First-principles data

| compound | space group | system | functional | remark | result | experimental value |
|---|---|---|---|---|---|---|
| GeSSe | - | 2D sheet, -1.5% in-plane biaxial strain | DFT (PBE) | doubtful | E$_{vac}$ − E$_{CBM}$ 5.8 eV | - |
| cubic STO | - | (001)-plane biaxial strain: +0.8% | DFT (PBEsol) | - | V/N 12 Å³/atom | unstrained SrTiO3 (Pm-3m): volume = 11.85 Å³/atom (diffraction) |
| LiGaGe | P6$_3$mc | (0001)-plane biaxial strain: +1% | AM05 | - | V/N 17 Å³/atom | unstrained LiGaGe (P63mc): volume = 17.07 Å³/atom (diffraction) |
| GdIr$_3$B$_3$Si | P6$_3$/m | - | PBE+U | - | E$_{form}$ -0.3 eV atom⁻¹ | - |
| CdZnO$_2$ | P3m1 | (0001)-plane biaxial strain: +1% | DFT (PBE) | - | total energy per atom referenced to zero strain 1.125 meV per atom; avg. in-plane stress (+ = tension) 1.338 GPa | - |
| Ru$_5$Ni$_3$Ag$_2$ | Cmmm | - | r2SCAN meta-GGA | doubtful: a missing or small moment may come from starting with too little spin, or none | electronic DOS in a window of about ±0.2 eV centered on the Fermi energy 1.224 states/eV per atom | - |
| SrWO$_3$ | Pm$\bar{3}$m | - | r2SCAN meta-GGA | - | B$_0$ 212 GPa | - |
| RuCo$_3$Ge$_2$Si$_2$ | Cm | (001)-plane biaxial strain: -2% | optB86b-vdW | - | electronic DOS in a window of about ±0.2 eV centered on the Fermi energy 0.565 states/eV per atom | - |
| LaRbS₂ | R3̄m | - | DFT (PBEsol) | - | computed direct gap E$_g$,dir 2.713 eV | - |
| Li$_8$S$_3$O | Pm$\bar{3}$m | - | r2SCAN meta-GGA | - | orientationally averaged effective hole mass (harmonic average) 0.828 m_0 | - |
| MgScAlO$_4$ | R3m | (0001)-plane biaxial strain: +1% | MACE-MPA-0 (machine-learned potential) | - | total energy per atom referenced to zero strain 2.051 meV per atom; avg. in-plane stress (+ = tension) 2.909 GPa | - |
| Cu2WS2Se2 | P2 | - | rev-vdW-DF2 | - | V/N 23 Å³/atom | - |
| Au$_3$InSn$_4$ | P$\bar{3}$m1 | (11$\bar{2}$0)-plane biaxial strain: -2.25% | DFT-LDA | - | electronic DOS in a window of about ±0.4 eV centered on the Fermi energy 0.406 states/eV per atom; total energy per atom referenced to zero strain 4.818 meV per atom; avg. in-plane stress (+ = tension) -1.444 GPa | - |
| aluminum nitride (AlN) | Fm$\bar{3}$m | +2% [111] uniaxial strain | B3LYP | - | computed direct gap E$_g$,dir 7.248 eV | AlN (F-43m): smallest direct gap = 5.93 eV (film, spectroscopic ellipsometry) |
| MgZn3O4 | Pmm2 | -1% biaxial strain in the (001) plane | rigid-ion Morse (force field) | without LO-TO splitting | highest-frequency Γ mode without LO–TO splitting 639 cm⁻¹ | - |
| cubic boron phosphide | - | (001)-plane biaxial strain: +0.75% | r2SCAN+D3(BJ)-ATM | - | static ε$_r$ 9 | unstrained BP (zincblende, F-43m): static permittivity = 11 (300 K) |
| Sn$_2$TiZrO$_6$ | P4/mmm | - | SevenNet-l3i5 (machine-learned potential) | - | lowest Γ-point phonon frequency excluding acoustic modes (imaginary reported as negative) -300.0 cm⁻¹ | - |
| LiCaAlF6 | P-31c | -1.5% biaxial strain in the (0001) plane | DFT (PBEsol) | - | total energy per atom referenced to zero strain 2.390 meV per atom; avg. in-plane stress (+ = tension) -1.765 GPa | - |
| SnSiO$_4$ | I$\bar{4}$ | (110)-plane biaxial strain: -0.5% | DFT (PBEsol) | doubtful | orientationally averaged effective hole mass (harmonic average) 4.397 m_0 | - |
| MgCdGe$_2$O$_6$ | R3 | - | vdW-DF | - | m$_e$* 0.25 m_0 | - |
| MgRhGe$_3$ | I4mm | in the LaRhGe$_3$ lattice | DFT (PBEsol) | - | out-of-plane (c-axis) ρλ product 13.12 10⁻¹⁶ Ω m² | - |
| FeCoNi$_2$ | Pmmm | - | DFT (PBEsol) | - | V/N 11 Å³/atom | - |
| BST50 (BaSrTi$_2$O$_6$) | I4mm | biaxially strained by +2.4% in the (001) plane, cell otherwise fixed | DFT (PBEsol) | - | m$_e$* 0.61 m_0 | - |
| La$_8$N$_4$O$_3$Se$_3$ | Pm | - | MACE-MPA-0 (machine-learned potential) | - | V/N 23 Å³/atom | - |
| MoNiSi | F-43m | - | DFT (PBE) | - | V/N 15 Å³/atom | - |
| Al$_4$Se$_3$S | P3m1 | - | rev-vdW-DF2 | - | E$_{form}$ -0.8 eV atom⁻¹ | - |
| WMoN$_2$ | C2/c | - | DFT (PBE) | doubtful: the cells may differ in a second way, such as a distortion that only some of them made, so their differences needn't come from the stated change | E$_{form}$ -0.3 eV atom⁻¹ | - |
| SnGe3O7 | C2 | - | DFT (PBEsol) | - | m$_e$* 0.96 m_0 | - |
| PbRuSe$_4$ | Cmmm | - | DFT-LDA | doubtful: it includes the strain energy of another functional's geometry | E$_{form}$ 0.1 eV atom⁻¹ | - |
| Bi$_4$SSe$_5$ | - | 2D sheet | DFT (PBEsol) | - | a-axis lattice constant 4.091 Å; lattice parameter b 7.086 Å; ⟨d$_{NN}$⟩ 2.845 Å; thickness t measured between outermost atomic centres 7.025 Å | - |
| HfZrGe$_2$O$_8$ | I$\bar{4}$m2 | (001)-plane biaxial strain: -4.5% | DFT (PBEsol) | - | a-axis lattice constant 6.377 Å; lattice parameter c 6.470 Å; density ρ 6.853 g/cm^3; ⟨d$_{NN}$⟩ 1.781 Å; shortest Ge–neighbor distance in the first coordination shell 1.732 Å; maximum distance from Ge to its first-shell neighbors 1.733 Å | - |
| MgZnSe$_2$ | P$\bar{4}$m2 | (100)-plane biaxial strain: +0.5% | LAK | - | orientationally averaged effective hole mass (harmonic average) 0.452 m_0; total energy per atom referenced to zero strain 0.449 meV per atom; avg. in-plane stress (+ = tension) 0.568 GPa | - |